DFT results

Ni2O4Zn (No. 227) (-1% biaxial strain in the (111) plane) was studied in GGA-PBEsol, where its volume equals 10 Å³ per atom.
Within GGA-PBEsol, GeHf2N8Si2Zr (No. 5) (-1% uniaxial strain along [010]) is found to have a volume of 12 Å³ per atom.
Within PBE+D4, AlGaO3 (No. 160) (+1% biaxial strain in the (0001) plane) is found to have a volume of 10 Å³ per atom.
Within r²SCAN, MgPbZr2S6 (Pmm2) is found to have a volume of 28 Å³ per atom.
Within GGA-PBEsol, HfO6Sr2Ti (No. 38) (-0.8% biaxial strain in the (010) plane) is found to have a volume of 13 Å³ per atom.
Ag3Br2Cl2Na (No. 166) (at 1 GPa) was studied in GFN1-xTB (tight binding), where its volume equals 22 Å³ per atom.
trigonal Te (P3121) (+2% uniaxial strain along [1-100]) was studied in PBE+D3(BJ), where its volume equals 32 Å³ per atom. Measurements on unstrained Te (P3121) find a volume of 34.00 Å³/atom (diffraction).
Within GGA-PBEsol, ordered Zr0.75Hf0.25S2 (No. 166) is found to have a volume of 18 Å³ per atom.